Computed values

## CuTe2S (Cm)
r²SCAN results
formation enthalpy: -0.01 eV atom⁻¹

## NbS (P6₃/mmc, No. 194), started as wurtzite
GAM results
volume: 18.9 Å^3/atom
experimental value: volume = 15.42 Å³/atom (diffraction)

## Hf₃N (P6₃22, No. 182)
PET-OMat-S (machine-learned potential) results
volume: 17.4 Å^3/atom

## AgAl5 (Pmmm)
r²SCAN results
volume: 16.2 Å^3/atom